Simulation summary

hexagonal LaCl3 ((0001)-plane biaxial strain: -3%) was studied in PBEsol, where its strain normal to the (0001) plane equals 2.630 %.
IrO2 (P42/mnm) (at 6 GPa) was studied in PET-OMAD-S (machine-learned potential), where its volume equals 10.3 Å³ per atom. Measurements on IrO2 (P42/mnm) at ambient pressure find a volume of 10.68 Å³/atom (diffraction).
Within PBEsol, HfNbB2 (R-3m) is found to have a volume of 12.8 Å³ per atom.
rhombohedral Sb (R-3m, No. 166) ((10-10) plane strained biaxially by -2.25%, remaining dimensions unchanged) was studied in PET-MAD-S 1.6 (machine-learned potential), where its energy relative to the unstrained cell equals 8.474 meV/atom and its mean in-plane stress, positive in tension equals -1.997 GPa.
Al2 As2 B1 Sb1 (I-4m2, No. 119) was studied in PBEsol (remark: without LO-TO splitting), where its highest zone-center phonon equals 559 cm⁻¹.
Within PBEsol, B1 Ga1 P2 (P-4m2, No. 115) (using the GaBAs2 cell parameters) is found to have a mean distance to the nearest neighbour of 2.208 Å and a mean distance from the P site to its 4 nearest neighbours of 2.269 Å.
Within PBEsol, Ag1 Li1 Mg1 Sn1 (F-43m, No. 216) is found to have a lowest optical phonon at the zone centre (negative if imaginary) of 115.2 cm⁻¹.
beta-cristobalite SiO2 (I-42d, No. 122) ((001)-plane biaxial strain: -1.5%) was studied in r2SCAN, where its lattice constant a equals 4.890 Å, its lattice constant c equals 7.363 Å, its density equals 2.267 g/cm³, its mean distance to the nearest neighbour equals 1.613 Å, its shortest distance from Si to its first shell of neighbours equals 1.613 Å and its longest distance from Si to its first shell of neighbours equals 1.613 Å. As measured, unstrained SiO2 (phase not stated) has a density of 2.65 g/cm³ (crystalline). As measured, unstrained SiO2 (β-cristobalite, I-42d) has a = 5.07, c = 7.17 Å.